First-principles data

crystal & symmetry & case & method & remark & result & observed \\
\hline
titanium tungsten oxide (TiWO5) & Pm & external pressure of 7.5 GPa & PBE & - & V/N 12 A^3/atom & - \\
MgTi2O4 & Fd-3m & +2% biaxial strain in the (001) plane & PBEsol & doubtful & V/N 11 A^3/atom & - \\
ordered Ta0.2Nb0.8C & C2/m & - & PBEsol & - & formation energy per atom -0.6 eV per atom & - \\
orthorhombic AgAlO2 & - & under biaxial strain of +2.4% in the (010) plane & PBEsol & without LO-TO splitting & highest phonon wavenumber at q = 0 (without LO–TO splitting) 825 cm^-1 & unstrained AgAlO2 (3-layer polytype, R-3m): highest zone-centre phonon 711 cm⁻¹ (powder, Raman) \\
HfSnS2Se2 & - & 2D sheet & HSE06 & doubtful: the step to a band edge, which was taken from another method's bands, may not hold here & theoretical lowest direct band-gap energy E_dir 0.973 eV & - \\
intermetallic Ag4PdNiSn2 & Pm & under biaxial strain of -1% in the (001) plane & PBEsol & - & V/N 17 A^3/atom & - \\
magnesium zinc selenide (Mg6ZnSe7) & R-3m & - & PBEsol & doubtful: it includes the strain energy of another functional's geometry & formation energy per atom -1.1 eV per atom & - \\
gadolinium cobalt silicide (GdCo2Si2) & I4/mmm & uniaxial [001] strain of +2.4% & PBE & - & avg. transverse strain εT -0.640 % & - \\